Computed values

Task: estimate the hybrid DFT (HSE06) result for NdBiO3 in R3c (remark: 4f levels left out).
Answer: calculated direct gap Eg^dir 4.48 eV and calculated E_gap with SO coupling 3.84 eV

Task: estimate the hybrid DFT (HSE06) result for HfO2 in P42/nmc.
Answer: calculated direct gap Eg^dir 6.42 eV, theoretical density 10.54 g/cm³ and E_hull (compound itself excluded from the hull) 50 meV/atom
Experiment gives HfO2 (phase not stated) a smallest direct gap of 5.9 eV. Experiment gives HfO2 (tetragonal, P42/nmc) a density of 10.01 g/cm³ (theoretical density).

Q: What does hybrid DFT (HSE06) give for Ga2GeO5 in P-1?
A: The calculated direct gap Eg^dir is 4.70 eV, the theoretical density is 5.72 g/cm³ and the E_hull (compound itself excluded from the hull) is 17 meV/atom.
When Ga2GeO5 (Pnnm) is measured, the density is 4.98 g/cm³.

Q: What does hybrid DFT (HSE06) give for BaTe3 (barium tritelluride) in P-421m?
A: The calculated direct gap Eg^dir is 1.59 eV, the calculated E_gap with SO coupling is 1.40 eV, the theoretical density is 6.06 g/cm³ and the E_hull (compound itself excluded from the hull) is 10 meV/atom.

Q: What does hybrid DFT (HSE06) give for AgGa3As2Se2 in P-4m2?
A: The calculated direct gap Eg^dir is 1.00 eV.

Task: estimate the r2SCANh result for α-LiAlO2 in R-3m.
Answer: calculated direct gap Eg^dir 8.62 eV, theoretical density 3.45 g/cm³ and E_hull (compound itself excluded from the hull) -85 meV/atom
Experiment gives LiAlO2 (R-3m) a density of 3.4 g/cm³ (α, theoretical density).

Q: What does hybrid DFT (HSE06) give for TiSn4O10 in P42/mnm?
A: The calculated direct gap Eg^dir is 3.73 eV, the calculated E_gap with SO coupling is 3.74 eV, the theoretical density is 6.47 g/cm³ and the E_hull (compound itself excluded from the hull) is 24 meV/atom.

Q: What does hybrid DFT (HSE06) give for Ba4Bi2O in I4mm?
A: The calculated direct gap Eg^dir is 1.10 eV, the calculated E_gap with SO coupling is 0.52 eV, the theoretical density is 6.19 g/cm³ and the E_hull (compound itself excluded from the hull) is -66 meV/atom.

Q: What does hybrid DFT (HSE06) give for elpasolite cesium silver antimony chloride?
A: The calculated direct gap Eg^dir is 3.26 eV.

Q: What does hybrid DFT (HSE06) give for Rb2InGe4As7 in P21/m?
A: The calculated direct gap Eg^dir is 0.87 eV.

Q: What does r2SCANh give for CaAlSiO4F in C2/c?
A: The calculated direct gap Eg^dir is 7.14 eV, the theoretical density is 3.46 g/cm³ and the E_hull (compound itself excluded from the hull) is -2 meV/atom.

Q: What does HSE06+D3 give for Pb2Bi2Te4Se in P-3m1?
A: The calculated direct gap Eg^dir is 0.71 eV, the theoretical density is 8.36 g/cm³ and the E_hull (compound itself excluded from the hull) is 5 meV/atom.

Task: estimate the hybrid DFT (HSE06) result for ScInSe2 in R-3m.
Answer: calculated direct gap Eg^dir 1.46 eV

Q: What does hybrid DFT (HSE06) give for CuRhSnS4 in P4122?
A: The calculated direct gap Eg^dir is 2.05 eV.

Q: What does r2SCAN+rVV10 give for In3GaO6 in Ia-3?
A: The calculated direct gap Eg^dir is 1.84 eV.

Task: estimate the hybrid DFT (HSE06) result for Li2MgCdP2 in P-4m2.
Answer: calculated direct gap Eg^dir 2.22 eV and calculated E_gap with SO coupling 2.03 eV

Task: estimate the hybrid DFT (HSE06) result for 2H-tungsten diselenide.
Answer: calculated direct gap Eg^dir 1.94 eV
Measurements on it find a smallest direct gap of 1.78 eV (2H, single crystal, 117 K, A exciton series limit, n = 2 to 5, thickness above 200 nm, exciton absorption series).

Q: What does r2SCANh give for Mg3Fe3(PO4)4 in P1?
A: The calculated direct gap Eg^dir is 2.83 eV, the theoretical density is 3.21 g/cm³ and the E_hull (compound itself excluded from the hull) is 5 meV/atom.

Q: What does hybrid DFT (HSE06) give for trirutile nickel tantalate?
A: The calculated direct gap Eg^dir is 4.51 eV.

Q: What does hybrid DFT (HSE06) give for InAlTe3 in Cc?
A: The calculated direct gap Eg^dir is 1.81 eV.

Task: estimate the DFT (r2SCAN) result for RbNaZn3O4 in Cm.
Answer: calculated direct gap Eg^dir 1.79 eV

Q: What does hybrid DFT (HSE06) give for MgGa2GeN4 in Pmn21?
A: The calculated direct gap Eg^dir is 3.64 eV, the theoretical density is 5.27 g/cm³ and the E_hull (compound itself excluded from the hull) is 3 meV/atom.

Q: What does hybrid DFT (HSE06) give for Na3ScBr6 in P-31c?
A: The calculated direct gap Eg^dir is 4.87 eV, the calculated E_gap with SO coupling is 4.70 eV, the theoretical density is 3.21 g/cm³ and the E_hull (compound itself excluded from the hull) is 0 meV/atom.

Q: What does r2SCANh give for SrCu2O2 in I41/amd?
A: The calculated direct gap Eg^dir is 2.91 eV, the calculated E_gap with SO coupling is 2.87 eV, the theoretical density is 5.63 g/cm³ and the E_hull (compound itself excluded from the hull) is 18 meV/atom.
As measured, it has a band gap of 3.3 eV, a band gap of 3.3 eV (tetragonal, direct) and a density of 5.54 g/cm³ (single crystal, X-ray density, X-ray diffraction).

Q: What does hybrid DFT (HSE06) give for AgCuHgSiS4 in I-4?
A: The calculated direct gap Eg^dir is 1.46 eV.

Task: estimate the r2SCAN+rVV10 result for stannite-type Cu2CdGeTe4.
Answer: calculated direct gap Eg^dir 0.20 eV

Task: estimate the r2SCANh result for ZrSiO4 (zirconium silicate) in I41/amd.
Answer: calculated direct gap Eg^dir 6.47 eV, calculated E_gap with SO coupling 6.22 eV, theoretical density 4.67 g/cm³ and E_hull (compound itself excluded from the hull) -41 meV/atom
In the lab, ZrSiO4 (I41/amd) shows a band gap of 7.1 eV (estimate from synchrotron-excited luminescence spectra) and a density of 4.56 g/cm³ (zircon, theoretical density).

Task: estimate the r2SCANh result for PrGaO3 (praseodymium gallate) in Pnma (remark: 4f levels left out).
Answer: calculated direct gap Eg^dir 5.56 eV

Q: What does hybrid DFT (HSE06) give for Sc6WO12 in R-3?
A: The calculated direct gap Eg^dir is 4.83 eV and the calculated E_gap with SO coupling is 4.61 eV.

Task: estimate the hybrid DFT (HSE06) result for Al2BiAs in I-42d.
Answer: calculated direct gap Eg^dir 1.40 eV

Task: estimate the r2SCAN+U result for Li3Co2GaO6 in P-3m1.
Answer: calculated direct gap Eg^dir 3.00 eV and calculated E_gap with SO coupling 2.91 eV

Task: estimate the r2SCAN0 result for Cd3BeTe4 in I-42m.
Answer: calculated direct gap Eg^dir 2.96 eV, calculated E_gap with SO coupling 2.66 eV, theoretical density 5.71 g/cm³ and E_hull (compound itself excluded from the hull) 23 meV/atom